beta-silicon nitride, (0001) surface plane, 5.8 Å thin film; revPBE+D3(BJ); ionization energy: 6.08 eV
GaAlO3 (R3c), neutral Ga-on-Al antisite, 40-atom cell, from the pure elements; SevenNet-0+D3(BJ) (machine-learned potential); defect formation enthalpy ΔH_f: 3.10 eV
Bi1 Cd1 Cl1 O2, 2D form; SCAN; ionization energy: 7.14 eV
Al1 Ir1 Ru1 Ti1 (P4mm); PET-MAD-S 1.6 (machine-learned potential); bulk modulus B: 200 GPa
Al1 Na1 S1 Te1 (Pmm2), As incorporated on the Te sublattice, 1 of 8 replaced; SevenNet-l3i5 (machine-learned potential); substitution energy: 0.36 eV
Al1 N3 Sc2, (10-10) slab, approx. thickness: 8 Å, orientation: {211} (parent cubic basis), substitution: Lu for outermost Sc; HSE06; calculated smallest direct gap: 1.268 eV
Ba2 F3 H1 (R3m), Se incorporated on the F sublattice (site 3 of 3), 1 of 12 replaced; vdW-DF2; net spin magnetic moment per cell: 1 μB; largest single-site spin moment (m_max): 0.484 μB
rhombohedral boron nitride, 2D form, 2L; HSE06@PBE (remark: doubtful); EA: 0.83 eV [measured: BN (cubic, F-43m): electron affinity -0.3 eV]
karrooite (magnesium dititanate) (Cmcm), (001) surface plane, 9.9 Å thin film; PBE (remark: doubtful: it includes the strain energy of another functional's geometry); specific surface energy: 1.03 J m⁻²
S2 Se1 Zn3 (Imm2), (100) surface plane, 9.6 Å thin film; HSE06@PBE; calculated smallest direct gap: 3.357 eV
Ni1 Pd1 (R-3m), (11-20) surface plane, 8.0 Å thin film; PBE; vacuum work function: 4.66 eV
Ag7 Au2 In3 (Amm2); PBE; cell volume per atom: 19.7 Å3/atom
Be1 C1 Si1 Te1 (R3m), 2D form, 2L; PBE+D3(BJ); DOS near E_F (about ±0.2 eV): 0.190 states/eV per atom
ordered KMg0.5Zn0.5F3 (Fm-3m); PBE; cell volume per atom: 13.7 Å3/atom
N4 Si2 Sn1 (P21/m), (010) surface plane, 4.6 Å thin film; r²SCAN; specific surface energy: 2.37 J m⁻²
cerussite (PbCO3) (Pnma), (010) surface, 7.7 Å film; PBEsol; average distance from each atom to its closest neighbor: 1.517 angstrom; z_max − z_min of the slab's atomic positions: 7.269 angstrom; closest atom–atom distance: 1.248 angstrom
CrB-type SrSi (Cmcm); PBE+D3(BJ); DOS near E_F (about ±0.2 eV): 0.351 states/eV per atom
Mg1 Sb2 Sn1 (R3m), In incorporated on the Sn sublattice, 1 of 7 replaced; WC (remark: doubtful: it includes the strain energy of another functional's geometry); substitution energy: -0.01 eV
Bi3 Sb1 Te6, 2D form; PBE0@PBE; EA: 4.07 eV
LuGaO3 (C2/m), (001) surface, 6.0 Å film; r²SCAN; EA: 4.07 eV
4H-tin(IV) sulfide, 2D form, 1L nanosheet; PBEsol+D3; cleavage energy E_cl: 0.42 J m⁻²
ordered In0.5Al1.5O3 (R3), neutral Al monovacancy (site 1 of 3), periodic cell with 40 atoms; r²SCAN; net spin magnetic moment per cell: 3 μB; largest single-site spin moment (m_max): 0.494 μB
ordered In0.5Ga0.5S0.5Se0.5 (P63mc); PBE+D3(BJ); ΔE_f: -0.55 eV/atom
rocksalt nickel hydride, (001) surface plane, 9.2 Å thin film; LDA; calculated bandgap energy: 0.00 eV
ordered SnS0.2Se0.8 (R-3m), (11-20) surface plane, 4.2 Å thin film; LDA (remark: doubtful: it includes the strain energy of another functional's geometry); specific surface energy: 0.35 J m⁻²
ordered SrZr0.5Ti0.5O3 (I4/m), neutral O monovacancy (6-fold site), 30-atom host supercell, chemical potentials taken from the elemental phases; MACE-MPA-0 (machine-learned potential); defect formation enthalpy ΔH_f: 5.65 eV
SiGe (C2/m), (001) surface, 20.1 Å film, hydrogen-capped; r²SCAN; calculated bandgap energy: 0.98 eV [measured: Si0.5Ge0.5 (alloy, amorphous): optical gap 1.45 eV (film, hydrogenated a-Si,Ge:H, about 50 at.% Ge, glow discharge, Tauc plot)]
SrCaZnN2 (Cmcm); PBEsol (remark: doubtful); static k value: 19.9
gallium(III) phosphide, (110) surface plane, 17.3 Å thin film; PBEsol; EA: 4.33 eV [measured: electron affinity 3.74 eV ((110) face, photoemission ionisation energy less the band gap)]
B2 CoFe (Pm-3m), (110) surface, 9.9 Å film; LDA (remark: doubtful); spin polarization near the Fermi level: -55.68 %
Ti6Ir7Al16 (Fm-3m), neutral Ti-on-Al antisite (13-fold site), 29-atom cell, from the pure elements; r²SCAN; defect formation enthalpy ΔH_f: -0.21 eV
Al1 Ga3 N3 P3 Sc2 (Cm); PBEsol; cell volume per atom: 15.9 Å3/atom